DFT results

We ran rev-vdW-DF2 on the molybdenum platinum telluride MoPt2Te6 (C2/m, no. 12) and found that its atomic volume is 25.8 Å³ per atom.

We ran r²SCAN on intermetallic Sc2MnPt9 (I4/mmm, no. 139) (56% unlike-species pairs, I4/mmm ordering) and found that its atomic volume is 15.5 Å³ per atom.

We ran SG4 on intermetallic Y2NiGa (P4/mmm, no. 123) and found that its atomic volume is 20.4 Å³ per atom.

When MnSe (manganese(II) selenide) (P63/mmc, no. 194) is calculated with GGA-PBEsol (remark: not the ground state), the atomic volume is 17.3 Å³ per atom. Experimentally, MnSe (P63mc) has a volume of 24.70 Å³/atom (diffraction).

We ran PBEsol+D3 on SrHF (strontium hydride fluoride) (P4/nmm, no. 129) and found that its atomic volume is 15.8 Å³ per atom.

When intermetallic BaPd2Zn (Pmmn, no. 59) is calculated with HSE, the atomic volume is 23.8 Å³ per atom.

We ran GGA-PBEsol on BeCu2ZrS4 (P1) and found that its atomic volume is 17.1 Å³ per atom.

We ran GGA-PBEsol on Zn2SSe (P3m1, no. 156) and found that its atomic volume is 20.7 Å³ per atom.

We ran r²SCAN on intermetallic Mo2Ir3Co3 (Pm, no. 6) (under uniaxial strain of +0.5% in the [100] direction) and found that its atomic volume is 13.2 Å³ per atom.

We ran PET-OMat-S (machine-learned potential) on intermetallic KHg4Bi3 (P4/mmm, no. 123) and found that its atomic volume is 34.1 Å³ per atom.

When intermetallic CoPd5 (Cmmm, no. 65) is calculated with r²SCAN, the atomic volume is 14.5 Å³ per atom.

We ran vdW-DF2 on Zn6NSbBi2 (Fm-3m) and found that its atomic volume is 24.2 Å³ per atom.

When RuNi3SiGe (P-6m2, no. 187) is calculated with rSCAN, the atomic volume is 11.9 Å³ per atom.

When Ti2CoSb (P21/m) is calculated with HISS, the atomic volume is 16.6 Å³ per atom.

We ran r2SCAN+rVV10 on intermetallic Sc2IrNi2Pt (C2/c, no. 15) and found that its atomic volume is 15.0 Å³ per atom.

When H2Zn2O3 (P-3m1, no. 164) is calculated with sX-LDA, the atomic volume is 8.2 Å³ per atom.

We ran SevenNet-0 (machine-learned potential) on K2NaYCl6 (R-3) (-3% biaxial strain in the (0001) plane) and found that its atomic volume is 29.5 Å³ per atom.

We ran PET-OMat-S (machine-learned potential) on Sc3P2Bi (P63/mmc, no. 194) and found that its atomic volume is 21.3 Å³ per atom.

When the nickel silver sulfide Ni2AgS4 (P2/m, no. 10) is calculated with GGA-PBEsol, the atomic volume is 16.5 Å³ per atom.

We ran MACE-MPA-0 (machine-learned potential) on CoPt3GeSi3 (Pm) (-2.4% biaxial strain in the (010) plane) and found that its atomic volume is 14.5 Å³ per atom.

When Y3NiZn2Al3 (P-62m) (-2% uniaxial strain along [0001]) is calculated with vdW-DF2, the atomic volume is 20.6 Å³ per atom.

We ran PET-OMat-S (machine-learned potential) on intermetallic Cr3Fe (Cmcm, no. 63) and found that its atomic volume is 11.4 Å³ per atom.

When Ca2CdO3 (P-3m1) is calculated with r²SCAN, the atomic volume is 13.6 Å³ per atom.

We ran BEEF-vdW on the lanthanum cobalt arsenide LaCo6As2 (P4/mmm, no. 123) and found that its atomic volume is 14.8 Å³ per atom.

When HfZr2CrC4 (P1) (P1 order) is calculated with r²SCAN, the atomic volume is 12.1 Å³ per atom.

We ran r2SCAN+rVV10 on Rh7Ni2 (P-31m) and found that its atomic volume is 13.1 Å³ per atom.

We ran GGA-PBEsol on the lanthanum gold oxide LaAu3O4 (Pm-3n, no. 223) and found that its atomic volume is 14.4 Å³ per atom.

We ran r²SCAN on intermetallic Sr4Hg5La (P4/mmm, no. 123) and found that its atomic volume is 30.9 Å³ per atom.

When Sc8Ge4TeSe3 (R-3m, no. 166) is calculated with GGA-PBEsol, the atomic volume is 20.7 Å³ per atom.

When W (Im-3m) is calculated with PET-OMat-S (machine-learned potential), the atomic volume is 16.2 Å³ per atom. In the lab, it shows a volume of 15.85 Å³/atom (298 K, diffraction).

We ran OFR2 on Ge4STe3 (R3m, no. 160) (-0.5% (0001) biaxial strain) and found that its atomic volume is 25.4 Å³ per atom.

When intermetallic Nb2CoCu (I4/mmm, no. 139) (under uniaxial strain of +3% in the [110] direction) is calculated with r²SCAN, the atomic volume is 14.6 Å³ per atom.